Simulation summary

Compound	Space group	System	Method	Remark	Highest Γ-point phonon frequency [cm-1]	expt.
PtAgCuIn	Pmmm	-	PET-OMat-S (machine-learned potential)	without LO-TO splitting	177	-
InScSTe2	-	nanosheet	GGA-PBEsol	without LO-TO splitting	279	-
tetragonal BaTi2SnO6	P4/mmm	-	MACE-MPA-0+D3(BJ) (machine-learned potential)	without LO-TO splitting	713	-
hexagonal tungsten disulfide	P63/mmc	biaxially strained by +1.2% in the (0001) plane	GFN1-xTB (tight binding)	without LO-TO splitting	442	unstrained WS2 (P63/mmc): highest zone-centre phonon = 438.3 cm⁻¹ (powder, 300 K, infrared reflectance)
trigonal HfZr3W2N6	P-3m1	-	MACE-MPA-0 (machine-learned potential)	without LO-TO splitting	429	-
2H-germanium	-	biaxially strained by +2.4% in the (10-10) plane	GGA-PBE	without LO-TO splitting	268	unstrained Ge (4-layer polytype, P63/mmc): highest zone-centre phonon = 299 cm⁻¹ (powder, Raman)
monoclinic Ga6PAs2Sb3	Pm	-	PET-MAD-S 1.6 (machine-learned potential)	without LO-TO splitting	334	-
Mg3SnS2Te2	P4/mmm	-	PET-OMat-S (machine-learned potential)	without LO-TO splitting	289	-
TiRuIrAl	P4mm	+3.6% biaxial strain in the (110) plane	GGA-PBE	without LO-TO splitting	365	-
cubic Pb2ZrSnO6	Fm-3m	-	SevenNet-0 (machine-learned potential)	without LO-TO splitting	781	-
CuAu-ordered Al0.5Ga0.5As	-	-	GFN1-xTB (tight binding)	without LO-TO splitting	328	-
rhombohedral ordered Sc0.5Al0.5N	R-3m	-	rev-vdW-DF2	without LO-TO splitting	683	-
orthorhombic HfTi2NbO8	Cmmm	-	CHGNet 0.3.0 (machine-learned potential)	without LO-TO splitting	644	-
ThBi2	P4/nmm	at 2 GPa	r²SCAN	without LO-TO splitting	117	-
t-zirconia	-	-	PET-OMat-S (machine-learned potential)	without LO-TO splitting	621	highest zone-centre phonon = 648 cm⁻¹ (tetragonal, powder, Raman spectroscopy)
Al3P2As	P3m1	-	GGA-PBE	without LO-TO splitting	427	-
CdI2-type magnesium iodide	-	biaxially strained by +2.4% in the (0001) plane	r2SCAN+D3(BJ)	without LO-TO splitting	250	-
trigonal Te	P3121	at 1.5 GPa	CHGNet 0.3.0+D3(BJ) (machine-learned potential)	doubtful: it relaxed to a cell whose proportions differ from the given one's by over 8%; without LO-TO splitting	108	Te (P3221) at ambient pressure: highest zone-centre phonon = 142 cm⁻¹ (Raman)
cubic InBaH3	Pm-3m	fixed LiBaH3 cell	SevenNet-0 (machine-learned potential)	without LO-TO splitting	545	-
germanium monosulfide	-	nanosheet	PET-OMat-S (machine-learned potential)	without LO-TO splitting	329	-
rhombohedral Sc2LaAlO6	R3	-	SevenNet-0 (machine-learned potential)	without LO-TO splitting	658	-
WSSe	-	nanosheet, -2.4% in-plane biaxial strain	GFN1-xTB (tight binding)	without LO-TO splitting	434	-
BaY2Zr	P-6m2	-	PET-MAD-S 1.6 (machine-learned potential)	without LO-TO splitting	163	-
tetragonal ScGaAl2N4	P-42m	-	SevenNet-0+D3(BJ) (machine-learned potential)	without LO-TO splitting	718	-
hcp Mg	P63/mmc	+3% biaxial strain in the (10-10) plane	r²SCAN	without LO-TO splitting	242	unstrained Mg (hcp, P63/mmc): highest zone-centre phonon = 7.23 THz (290 K, Γ3+ mode, from force-constant fit to measured phonon data)
tetragonal MnGe4Se2Te3	I4mm	-	PET-OMat-S (machine-learned potential)	without LO-TO splitting	180	-
NaBi	P4/mmm	at 1 GPa	GGA-PBE	without LO-TO splitting	164	-
tetragonal tantalum disilicide	I4/mmm	-	GGA-PBEsol	without LO-TO splitting	351	-
monoclinic Ge5Sn7	Cm	-	PET-MAD-S 1.6 (machine-learned potential)	without LO-TO splitting	239	-
PtS-type platinum(II) oxide	-	-	MACE-MPA-0 (machine-learned potential)	doubtful: it relaxed to a cell whose proportions differ from the given one's by over 8%; without LO-TO splitting	504	highest zone-centre phonon = 657 cm⁻¹ (B1g, highest of Raman-active modes only, Raman scattering)
orthorhombic ScPb2NbO6	Pmm2	-	SevenNet-0 (machine-learned potential)	without LO-TO splitting	749	-
tetragonal BTiN2Cl	I-4m2	fixed BZrN2Cl cell	GGA-PBEsol	without LO-TO splitting	1465	-